First-principles data

At the PBE+D3(BJ) level, a 2D sheet of 1T-tantalum disulfide (4 layers) shows a workfunction of 5.09 eV. In experiments on TaS2 (P-3m1), the work function is 5.2 eV.
At the r2SCAN level, a neutral H interstitial in TiNi3-type ThPd3 (P63/mmc) (32-atom cell, Pd-rich) shows a formation energy E_f of 0.24 eV.
At the SCAN level, TaTi₃Si₄ (Pmmm, No. 47) shows a DOS within ~0.4 eV of EF of 0.528 states/eV per atom.
At the SCAN level, MgVAsO₆ (Cm, No. 8) (remark: doubtful: it includes the strain energy of another functional's geometry) shows an E_form of -2.19 eV/atom.
According to PBE, Ca₃CdO₄(110) surface (P4/mmm, No. 123) (11.9 Å film) (remark: doubtful: it includes the strain energy of another functional's geometry) has a γ_surf of 0.69 J m⁻².
At the r2SCAN+D3(BJ) level, Au₆InSn (P4/mmm, No. 123) shows a DOS within ~0.4 eV of EF of 0.294 states/eV per atom.
According to PBE, a (112̄0)-oriented surface of WN₂ (tungsten dinitride) (P6₃/mmc, No. 194) (8.8 Å film) has a mean nearest-neighbour distance of 1.595 Å, a slab thickness d between the centres of the outermost atoms of 7.312 Å and a shortest interatomic distance of 1.327 Å.
According to PBE, nitrogen on the oxygen site (site 2 of 2) in ordered Ge₀.₅Si₀.₅O₂ (C222₁, No. 20) (6.25% N) has a cell length a of 7.207 Å, a cell parameter along the b axis of 7.242 Å, a cell parameter along the c axis of 7.092 Å, an average nearest-neighbor distance at the 2-coordinate dopant site of 1.781 Å and a volume change per atom of 0.795 %.
At the PBE level, Zr₄CoAu(100) surface (I422, No. 97) (10.0 Å film) shows a DOS within ~0.2 eV of EF of 1.396 states/eV per atom.
According to PBE, a (110)-oriented surface of ScGe (scandium monogermanide) (Cmcm, No. 63) (11.1 Å film) has a DOS within ~0.2 eV of EF of 0.573 states/eV per atom.
According to PBE, YNbO₄ (yttrium niobate) (P2/c, No. 13) has a cell volume per atom of 12.4 A^3/atom. Experimentally, YNbO4 (C2/c) has a volume of 12.22 Å³/atom (diffraction).
At the PW91 level, germanium on the antimony site in ordered InP₀.₅Sb₀.₅ (P3m1, No. 156) (1 in 9) shows a calculated ε(lowest unoccupied) − ε(highest occupied) of 0.000 eV.
According to LAK, ordered PbSi₁.₅Ge₂.₅ (Imm2, No. 44) has an E_form of 0.19 eV/atom.
At the PBE level, chlorine on the sulfur site in thiospinel CuTi₂S₄ (12.5% Cl) (remark: doubtful) shows a DOS within ~0.4 eV of EF of 0.621 states/eV per atom.
According to PET-OMat-S (machine-learned potential), nitrogen on the sulfur site in V₅S₄ (I4/m, No. 87) (1 in 12) has a substitution energy of 0.77 eV.
According to LDA, a sheet of Hf2ZrS6 (C2/m) (1 layer) has a valence band maximum below the vacuum level of 6.54 eV.
At the PBE level, aluminum on the germanium site in Ge₃As₄ (I4̄3d, No. 220) (1 in 12) shows a substitution energy of -0.41 eV.
According to PET-OMat-S (machine-learned potential), a neutral zirconium-site vacancy (14-fold site) in Zr₂TiPtSi₄ (Pm, No. 6) (32-atom cell, from the pure elements) has a formation energy E_f of 3.17 eV.
At the PBE level, NaInF₄ (R3̄m, No. 166) shows a G_Hill of 23.43 GPa, a modulus of elasticity (Hill average) of 62.25 GPa, an elastic modulus C11 of 105.1 GPa, an elastic modulus C12 of 63.16 GPa and an elastic modulus C13 of 35.90 GPa.
At the PBEsol level, chromium on the iron site in FeCo₂NiB₂ (Cm, No. 8) (1 in 6) shows a DOS within ~0.4 eV of EF of 1.030 states/eV per atom, a spin polarisation in the vicinity of the Fermi level of -35.14 %, a net magnetic moment of the simulation cell (spin only) of 19.32 Bohr magnetons and a maximum site-projected spin moment of 1.871 Bohr magnetons.
According to r2SCAN+rVV10, oxygen on the chlorine site in MnCl₂ (manganese chloride) (C2/m, No. 12) (1 in 24) has a net magnetic moment of the simulation cell (spin only) of 1 Bohr magnetons and a maximum site-projected spin moment of 4.445 Bohr magnetons.
At the PBEsol level, MnFe₂Ni(110) surface (Pmmm, No. 47) (4.1 Å film) shows a calculated band gap of 0.00 eV.
At the PBE level, GaAlN2 (Pmc21) shows a cell length a of 3.173 Å, a cell parameter along the b axis of 5.487 Å and a cell parameter along the c axis of 5.142 Å.
According to PBEsol, aluminum on the silicon site (12-fold site) in TiSi₂ (titanium disilicide) (C2/c, No. 15) (1 in 20) has a substitution energy of 0.25 eV.
According to MACE-MPA-0 (machine-learned potential), Ba₂Sn (Pnma, No. 62) has an E_form of -0.61 eV/atom.
At the PBE level, hafnium on the niobium site (site 1 of 2) in ordered Ta₀.₅Nb₀.₅N (Cm, No. 8) (1 in 6) (remark: doubtful) shows a substitution energy of -0.31 eV.
At the LDA level, a neutral zinc-site vacancy (site 1 of 6) in ordered ZnS₀.₅Se₀.₅ (P3m1, No. 156) (36-atom cell) shows a calculated largest Eg near the Fermi energy of 1.131 eV and a calculated ε(lowest unoccupied) − ε(highest occupied) of 0.000 eV.
At the PBE level, TiVO₄(010) surface (Cmmm, No. 65) (6.6 Å film) shows a valence band maximum below the vacuum level of 5.23 eV.
At the PBE+D3(BJ) level, a 2D sheet of NbSe₂ (niobium diselenide) (P6₃/mmc, No. 194) (2 layers) shows a workfunction of 5.56 eV. When NbSe2 (P63/mmc) is measured, the work function is 5.9 eV.
At the PBE level, a neutral Pt vacancy in Li2PtH4 (I4/mmm) (28-atom cell, from the pure elements) (remark: doubtful: it includes the strain energy of another functional's geometry) shows a formation energy E_f of 2.65 eV.
At the PW91 level, ordered GeSe₀.₅S₁.₅ (C2, No. 5) shows a calculated band gap of 2.04 eV.
At the PBEsol level, a (0001)-oriented surface of Rh₂O₃ (rhodium(III) oxide) (R3̄c, No. 167) (4.6 Å film) shows a workfunction of 4.87 eV.